Computed values

formula & symmetry & system & expt. & theory & remark & result \\
\hline
cubic ceric oxide & - & -2.4% biaxial strain in the (001) plane & unstrained CeO2 (fluorite, Fm-3m): highest zone-centre phonon = 465 cm⁻¹ & DFT-PBEsol & without LO-TO splitting & highest zone-center phonon frequency 477 cm-1 \\
2H-SnS2 & P-3m1 & +0.8% biaxial strain in the (10-10) plane & - & DFT (LDA) & - & lowest optical phonon at the zone centre (negative if imaginary) 197.9 cm⁻¹ \\
trigonal SrMgPt$_{2}$Si$_{2}$ & No. 164 & - & - & PET-OMAD-S (machine-learned potential) & - & elastic constant C44 35.75 GPa; Poisson's ratio (Hill average) 0.287; longitudinal speed of sound in a polycrystal 4.334 km/s; transverse speed of sound in a polycrystal 2.369 km/s; elastic Debye temperature 295.7 K \\
monoclinic Sr$_{2}$Ni$_{2}$Ru$_{2}$Si$_{3}$Ge & No. 5 & -0.75% biaxial strain in the (001) plane & - & DFT-HSE06 & - & theoretical band gap 0.00 eV \\
cubic Ba$_{3}$PCl$_{3}$ & No. 221 & - & - & DFT-r2SCAN & - & mean electron effective mass 0.44 m_e \\
HfNi & P4/nmm & - & - & HISS & without LO-TO splitting & highest zone-center phonon frequency 193 cm-1 \\
rhombohedral KRbCdSnCl$_{6}$ & No. 146 & - & - & DFT-PBEsol & - & formation energy -1.48 eV/atom \\
CsCl-type nickel monoaluminide & - & +2% uniaxial strain along [110], other dimensions held & - & DFT (LDA) & - & lowest optical phonon at the zone centre (negative if imaginary) 282.2 cm⁻¹ \\
Sc6Al2O & Fm-3m & - & - & DFT-PBEsol & without LO-TO splitting & highest zone-center phonon frequency 456 cm-1 \\
monoclinic LiH$_{2}$N & No. 8 & - & LiH2N (I-4): volume = 8.13 Å³/atom (diffraction) & DFT-PBEsol & - & volume 7.5 Å³/atom \\
rhombohedral Ba$_{2}$OsBiO$_{6}$ & No. 148 & -1.5% uniaxial strain along [1-100] & - & B3LYP & not the ground state & net magnetic moment 0.30 μB/atom \\
trigonal ZrAs$_{2}$O$_{6}$F$_{2}$ & No. 164 & at 8 GPa & - & GW (G₀W₀@HSE06) & - & theoretical smallest direct gap 6.953 eV \\
orthorhombic Ga$_{4}$As$_{3}$Bi & No. 38 & - & - & DFT-r2SCAN & - & volume 24.9 Å³/atom \\
cubic LiRhIn$_{2}$ & No. 225 & - & - & DFT-r2SCAN & - & density of states within about 0.2 eV of the Fermi level 0.351 states/eV per atom; mean Fermi velocity 9.537 10⁵ m/s; Drude plasma energy (mean over directions) 7.157 eV; resistivity times mean free path, ρλ (mean over directions) 9.455 10⁻¹⁶ Ω m² \\
Mg3Rh3In & R-3m & - & - & PET-OMat-S (machine-learned potential) & - & formation energy -0.47 eV/atom \\
monoclinic Na$_{3}$Ag$_{2}$AuF$_{6}$ & No. 12 & - & - & AM05 & - & shear modulus (Hill average) 9.44 GPa; Young's modulus (Hill average) 26.19 GPa; highest zone-centre vibration of the computed cell 500.0 cm⁻¹; energy of mixing from NaAgF2 and NaAuF2 in the C2/m structure -8.226 meV/atom; Poisson's ratio (Hill average) 0.388; longitudinal speed of sound in a polycrystal 3.116 km/s \\